Calculated properties

Calculations on YNbO4 [Cmmm] with PET-OMAD-S (machine-learned potential) yield a volume of 13.1 Å³ per atom. As measured, YNbO4 (C2/c) has a volume of 12.36 Å³/atom (diffraction). Calculations on cesium magnesium fluoride (CsMgF3) [Pm-3m] with DFT-PBE yield a volume of 15.6 Å³ per atom. With DFT (LDA), we obtain for ZrTi3O8 [C2/m] (ε_biax = +2% in the (001) plane) a volume of 10.8 Å³ per atom. With MACE-MPA-0+D3(BJ) (machine-learned potential), we obtain for SnHf3O8 [P3m1] (ε_biax = -3% in the (10-10) plane) a volume of 28.4 Å³ per atom. With PET-OMat-S (machine-learned potential), we obtain for MnCoPt3Ni3 [P-4m2] a volume of 13.0 Å³ per atom. Calculations on Ag4CuNiSn2 [Pmm2] with DFT-r2SCAN yield a volume of 17.0 Å³ per atom. Calculations on TiSi [F-43m] (at 12 GPa) with PET-OMat-S (machine-learned potential) yield a volume of 20.9 Å³ per atom. With DFT-PBE, we obtain for MoZrN2 [P-6m2] a volume of 11.2 Å³ per atom. With SevenNet-0 (machine-learned potential), we obtain for W3MoFe8 [P3m1] (ε_biax = +2% in the (10-10) plane) a volume of 12.4 Å³ per atom. With DFT-PBE, we obtain for niobium nitride (NbN) [P63mc] a volume of 13.2 Å³ per atom. In experiments on NbN (Fm-3m), the volume is 10.52 Å³/atom (diffraction). Calculations on Zr2FeSe2S2 [Cm] with DFT-PBE yield a volume of 21.4 Å³ per atom. Calculations on Ti5NbC3N3 [Cm] (-0.8% strain applied along the [100] axis) with DFT-PBEsol yield a volume of 9.8 Å³ per atom. With r²SCAN+SOC, we obtain for ZrO2 [P42/nmc] (+1.5% biaxial strain in the (001) plane) a volume of 11.6 Å³ per atom. In experiments on unstrained ZrO2 (P42/nmc), the volume is 11.16 Å³/atom (diffraction). With PET-OMAD-S (machine-learned potential), we obtain for Ba3Zr2S4Te3 [I4mm] a volume of 30.8 Å³ per atom. With PBE+D3(BJ), we obtain for InGaSe2 [P63mc] (-0.5% biaxial strain in the (0001) plane) a volume of 26.6 Å³ per atom. Calculations on HfRhGe [P-62m] with DFT-r2SCAN yield a volume of 16.3 Å³ per atom.